formula & space group & system & method & result & experimental value \\
\hline
rhombohedral Pd4 Tl3 & R-3, #148 & - & PBEsol & ΔH_f -0.2 eV/atom & - \\
K2InGaTe4 & I-4 & I-4 order with 33% unlike pairs & PBEsol & ΔH_f -0.6 eV/atom & - \\
monoclinic F4 O1 Re1 & C2/c, #15 & - & HISS & calculated electronic band gap 4.1 eV & - \\
orthorhombic Cu2 O3 Sr1 & Pmmn, #59 & under 5 GPa pressure & r2SCAN & calculated electronic band gap 0.0 eV & - \\
La4Y2Ge3Se3 & Cm & - & r2SCAN & density 5.775 g/cm^3; average nearest-neighbour interatomic distance 2.992 Å; a 7.469 Å; b 12.94 Å; lattice parameter c 7.497 Å; conventional unit cell angle β 109.4 deg & - \\
orthorhombic As4 Ba1 Ca1 Mg4 & Cmme, #67 & - & PET-MAD-S 1.6 (machine-learned potential) & ΔH_f -1.0 eV/atom & - \\
trigonal O2 Pr2 S1 & P-3m1, #164 & - & r²SCAN+SOC & D(E) averaged from about 0.2 eV below to about 0.2 eV above E_F 1.040 states/eV per atom; highest spin magnetic moment among all atomic sites 1.834 μ_B; max. abs. orbital moment on a single atom 0.310 μ_B & - \\
tetragonal Nb5 S2 & I4/mmm, #139 & - & rVV10 & bulk modulus K 95 GPa & - \\
hexagonal Sb4 Zr5 & P63/mcm, #193 & - & rSCAN & D(E) averaged from about 0.4 eV below to about 0.4 eV above E_F 0.568 states/eV per atom & - \\
monoclinic O6 Sr3 W1 & C2/m, #12 & - & LAK & direction-averaged hole mass m_h (harmonic mean) 2.575 m₀; median photon energy of the optical transitions 8.548 eV & - \\
rhombohedral Cd1 O3 Si1 & R-3, #148 & - & PET-OMat-S (machine-learned potential) & atomic volume 11 A^3/atom & Cd1 O3 Si1 (P21/c): volume = 12.62 Å³/atom (293 K, diffraction) \\
trigonal Mg2 Pb1 Se2 Sn1 Te2 & P3m1, #156 & - & PBEsol & direction-averaged hole mass m_h (harmonic mean) 0.552 m₀; median photon energy of the optical transitions 3.565 eV & - \\